Calculated properties

Formula  Space group  System  Functional  Remark  Result  experiment
indium monotelluride  P6₃/mmc  constrained to the InSe lattice  PBE+D3(BJ)  doubtful  elastic stiffness constant C44 14.58 GPa; Voigt-Reuss-Hill Poisson ratio ν_VRH 0.368  -
Ti₂NbHfO₈  Cmm2  [100]–[001] shear strain: +3%  PBEsol  doubtful  N(E) within ~0.4 eV of EF 0.346 states/eV per atom; near-EF spin polarization 37.94 %  -
MgCu2  Fd-3m  at 20 GPa  SevenNet-l3i5 (machine-learned potential)  without LO-TO splitting  highest phonon wavenumber at q = 0 (without LO–TO splitting) 413 cm⁻¹  -
Li2La2Ti3O10  I4/mmm  -  PBEsol  -  a-axis length 3.836 Å; c-axis lattice parameter 26.25 Å; volumetric mass density 5.118 g/cm3; mean distance to the closest neighbouring atom 1.976 Å; shortest La–neighbor distance in the first coordination shell 2.511 Å; first-shell La bond distance (max.) 2.866 Å  a = 3.83, c = 26.56 Å (powder X-ray diffraction)
ordered Si₀.₅Ge₀.₅  Pmma  uniaxially strained by -1.6% along [001]  PBEsol  -  strain energy Es 1.824 meV per atom; uniaxial normal stress (compression negative) -1.642 GPa  -
Al₂PtRh  P4/mmm  -  LDA  -  N(E) within ~0.2 eV of EF 0.412 states/eV per atom; Fermi-surface average of vF 6.035 10⁵ m/s  -
aluminum nitride  F-43m  (001)-plane biaxial strain: +1.6%  HSE06  -  calculated bandgap 4.35 eV  unstrained AlN (zincblende, F-43m): band gap = 5.4 eV (0 K)
NaLiSi2  C2/c  -  PBE  -  formation energy from the elements 0.24 eV atom⁻¹  -
ordered Hf₀.₇₅Ti₀.₂₅S₂  -  2D sheet, both in-plane lattice constants changed by +2%  HSE06+D3(BJ)  -  electron affinity χ 5.29 eV  -
LaYGa2O6  I-42m  -  MACE-MPA-0 (machine-learned potential)  -  softest optical mode frequency at q = 0 (negative if unstable) -179.2 cm⁻¹  -
magnesite (magnesium carbonate)  R-3c  (0001)-plane biaxial strain: +1%  PET-MAD-S 1.6 (machine-learned potential)  -  volume per atom 9.4 A^3/atom  unstrained MgCO3 (R-3c): volume = 9.30 Å³/atom (diffraction)
GeSi3O8  C2  -  PBEsol  -  shortest O–neighbor distance in the first coordination shell 1.630 Å; first-shell O bond distance (max.) 1.762 Å  -
cubic perovskite lead metastannate  -  -  r2SCAN  -  a-axis length 4.076 Å; volumetric mass density 9.171 g/cm3; mean distance to the closest neighbouring atom 2.207 Å; shortest Sn–neighbor distance in the first coordination shell 2.038 Å; first-shell Sn bond distance (max.) 2.038 Å  PbSnO3 (phase not stated): density = 8.1 g/cm³
InAuMnZr  P4mm  (110)-plane biaxial strain: +2%  PBE  doubtful  strain energy Es 7.270 meV per atom  -
CuPt-ordered InP₀.₅As₀.₅  R3m  -  GFN1-xTB (tight binding)  without LO-TO splitting  highest phonon wavenumber at q = 0 (without LO–TO splitting) 326 cm⁻¹  -
silicon carbide  P3m1  -  SevenNet-l3i5 (machine-learned potential)  -  volume per atom 10.4 A^3/atom  SiC (51-layer polytype, R3m): volume = 10.34 Å³/atom (diffraction)
Li₃TlH₈N₄  I-4  -  LDA  doubtful: it includes the strain energy of another functional's geometry  formation energy from the elements -0.52 eV atom⁻¹  -
PtGe  Pm-3m  -  LDA  -  volume per atom 15.1 A^3/atom  PtGe (Pnma): volume = 16.08 Å³/atom (diffraction)
cubic rubidium sulphide  -  (001)-plane biaxial strain: -1%  HSE06@PBE  -  calculated minimum vertical band gap 3.292 eV  -
Al₂YScO₆  P-3m1  (11-20)-plane biaxial strain: +1.6%  PBEsol  -  a-axis length 3.358 Å; c-axis lattice parameter 11.63 Å; volumetric mass density 4.213 g/cm3; mean distance to the closest neighbouring atom 1.936 Å; shortest O–neighbor distance in the first coordination shell 1.856 Å; first-shell O bond distance (max.) 1.940 Å  -
Ga₉Fe₂Gd  P6/mmm  -  PBE+U  -  total magnetic moment per atom 0.62 Bohr magnetons per atom  -
h-boron nitride  -  under uniaxial strain of +1.6% in the [11-20] direction, other dimensions fixed  GFN1-xTB (tight binding)  -  me* 0.72 m_0  -
carbon  Fd-3m  uniaxially strained by +4.5% along [001]  PBE  without LO-TO splitting  highest phonon wavenumber at q = 0 (without LO–TO splitting) 1253 cm⁻¹  unstrained C (diamond, Fd-3m): highest zone-centre phonon = 1332.3 cm⁻¹ (triply degenerate, only first-order mode, Raman)
VTaTiN₃  Imm2  -  r2SCAN  -  a-axis length 3.010 Å; b 4.256 Å; c-axis lattice parameter 9.098 Å; volumetric mass density 9.168 g/cm3; mean distance to the closest neighbouring atom 2.103 Å  -
aluminium hydride  R-3c  -  PW91  doubtful  directional harmonic mean hole mass ⟨1/mh*⟩⁻¹ 3.982 m_0  -
SnNiV₁₀Sb₄  I422  -  PBE  -  total magnetic moment per atom 0.00 Bohr magnetons per atom  -
ordered Al₀.₅In₀.₅N  R3m  -  MACE-MPA-0 (machine-learned potential)  -  volume per atom 13.1 A^3/atom  -
Bi₂DyO₄Cl  P4/mmm  -  PBE  -  maximum spin magnetic moment on a single atom 4.827 μ_B  -
CuGe₃Te₄  Cmmm  -  PET-MAD-S 1.6 (machine-learned potential)  -  volume per atom 24.8 A^3/atom  -
PtNi  R-3m  -  PBE  -  total magnetic moment per atom 0.50 Bohr magnetons per atom  PtNi (disordered, Fm-3m): saturation moment per atom = 0.25 μB (disordered, vibrating sample magnetometer)
B2 MgAu  Pm-3m  -  PBE  without LO-TO splitting  highest phonon wavenumber at q = 0 (without LO–TO splitting) 189 cm⁻¹  -
SnInLi₂  Fm-3m  P = 4 GPa  PBEsol  without LO-TO splitting  highest phonon wavenumber at q = 0 (without LO–TO splitting) 329 cm⁻¹  -